We ran r2SCAN on VNiSi in C2/m and found that its D(E) averaged from about 0.2 eV below to about 0.2 eV above EF is 0.700 states/eV per atom, its intraband plasma frequency ωp (isotropic average) is 2.995 eV and its orientation-averaged ρλ product is 15.00 10⁻¹⁶ Ω m².
When LaAlSi in P-6m2 (on the lattice of LaAlGe) is calculated with PBEsol (remark: without LO-TO splitting), the highest optical phonon frequency at Γ is 393 1/cm. In the lab, unstrained LaAlSi (body-centered tetragonal, LaPtGe-type, I41md) shows a highest zone-centre phonon of 422 cm⁻¹ (single crystal, 300 K, polarized Raman spectroscopy).
When NaKInGaF6 in F-43m is calculated with HSE06+BSE, the Eb (lowest direct exciton) is 0.944 eV, the lowest bright exciton energy is 4.242 eV and the BSE refractive index at 589 nm is 1.862.
We ran r2SCAN+SOC on Ca2AuCu in P4/mmm and found that its ΔEf is -0.41 eV atom⁻¹.
When WRuCo2 in I-4m2 is calculated with r2SCAN, the ΔEf is 0.10 eV atom⁻¹.
We ran r2SCAN+SOC on Ba2Rh2Zn in R-3m and found that its atomic volume is 33.2 Å³ per atom.
We ran LDA on LaCuNiP2 in I-4m2 and found that its D(E) averaged from about 0.2 eV below to about 0.2 eV above EF is 0.463 states/eV per atom.
We ran r2SCAN on NaGaAs in C2/m (at 6 GPa) and found that its atomic volume is 20.4 Å³ per atom.
We ran MS-PBEl on Ba2ZnO3 in Immm (on the lattice of Sr2ZnO3) and found that its theoretical band gap is 0.71 eV.
When ordered Ge0.25Si0.75 in P3m1 (-1.2% biaxial strain in the (0001) plane) is calculated with GFN1-xTB (tight binding), the atomic volume is 22.2 Å³ per atom.
When Ta3MoV2C6 in P4mm is calculated with r2SCAN, the density ρ is 10.85 g/cm³, the average nearest-neighbor distance is 2.100 Å, the a is 3.091 Å, the c is 13.02 Å and the average distance from the Mo site to its 6 nearest neighbors is 2.182 Å.
We ran PBEsol on TiNbMo3 in R3m and found that its incompressibility is 223 GPa.
We ran LDA on VNi6Bi in P4/mmm (-1% biaxial strain in the (001) plane) and found that its atomic volume is 11.7 Å³ per atom.
When La4YLiS8 in I-4 is calculated with MACE-MPA-0 (machine-learned potential), the elastic modulus C44 is 22.50 GPa, the highest Gamma-point phonon wavenumber of the calculated cell is 284.5 1/cm, the Poisson's ratio (Hill) is 0.302, the vL (polycrystal) is 4.700 km s⁻¹, the speed of sound (shear waves, polycrystal) is 2.505 km s⁻¹ and the Debye temperature from elastic wave velocities is 293.4 K.
We ran vdW-DF-cx on Sr3Al2O6 in I4/mmm and found that its atomic volume is 13.0 Å³ per atom.
We ran r2SCAN on LuZnPO in R-3m (-0.8% uniaxial strain along [1-100]) and found that its atomic volume is 15.7 Å³ per atom.
We ran PET-OMat-S (machine-learned potential) on Y2Se3 in C2/m (+1.5% biaxial strain in the (001) plane) (remark: without LO-TO splitting) and found that its highest optical phonon frequency at Γ is 209 1/cm.
We ran r2SCAN on MoIrNiZn in I-4m2 (on the lattice of TaIrNiZn) (remark: doubtful) and found that its unscreened plasma frequency along c is 2.449 eV and its ρλ product along [001] is 35.14 10⁻¹⁶ Ω m².
We ran PBEsol on K2BiO3F in I4mm and found that its D(E) averaged from about 0.2 eV below to about 0.2 eV above EF is 0.088 states/eV per atom, its G_VRH is 27.84 GPa, its Young's modulus E in the Hill approximation is 71.84 GPa, its elastic modulus C11 is 123.8 GPa, its elastic modulus C12 is 36.66 GPa and its elastic modulus C13 is 30.23 GPa.
We ran PBEsol on LiInGe2O6 in R3 and found that its ΔEf is -1.72 eV atom⁻¹.
We ran HSE06 on TaAsSe in Pbcm and found that its theoretical band gap is 0.00 eV.
When Cd3MgS2Te2 in R3m is calculated with PET-OMAD-S (machine-learned potential), the atomic volume is 28.8 Å³ per atom.
We ran r2SCAN+rVV10 on TaNiCoCu3 in R3m and found that its atomic volume is 11.9 Å³ per atom.
We ran LDA on LaSc2Ga3 in P4/mmm and found that its D(E) averaged from about 0.4 eV below to about 0.4 eV above EF is 0.609 states/eV per atom.
We ran PBEsol on Y2SbSe in R-3m (on the lattice of Sc2SbSe) and found that its D(E) averaged from about 0.2 eV below to about 0.2 eV above EF is 0.343 states/eV per atom and its average band velocity magnitude at EF is 6.823 10⁵ m/s.
When TaNb3B3C in Cm is calculated with r2SCAN, the theoretical band gap is 0.00 eV.
When HgIn2PbBr4 in C2/m is calculated with PBEsol, the atomic volume is 31.2 Å³ per atom.
When α-As2Te3 in C2/m (-3% uniaxial strain along [001]) is calculated with r2SCAN+D3(BJ), the a is 14.66 Å, the b is 4.053 Å, the c is 9.671 Å, the density ρ is 6.181 g/cm³, the average nearest-neighbor distance is 2.710 Å and the smallest first-neighbour distance of tellurium is 2.641 Å. As measured, As2Te3 (C2/m) has a = 14.4 Å (300 K, on the paper's own axes). As measured, unstrained As2Te3 (monoclinic, C2/m) has a density of 6.25 g/cm³.
When ordered NbW0.5Mo1.5 in Cmm2 is calculated with r2SCAN, the intrinsic resistivity at 300 K is 7.9 micro-ohm cm.
When Cs3RbAuI2Cl in Pm is calculated with PBEsol, the mean electronic dielectric constant ε∞ is 3.045 and the orientationally averaged refractive index in the long-wavelength limit is 1.745.
We ran GFN1-xTB (tight binding) on Ge3Si11 in R3m (+2.4% uniaxial strain along [1-100]) and found that its strain energy is 4.593 meV per atom and its uniaxial stress (tension positive) is 2.730 GPa.
We ran HISS+SOC on Li5Ni in P-62m and found that its lowest optical phonon frequency at Γ (imaginary shown as negative) is 106.8 1/cm.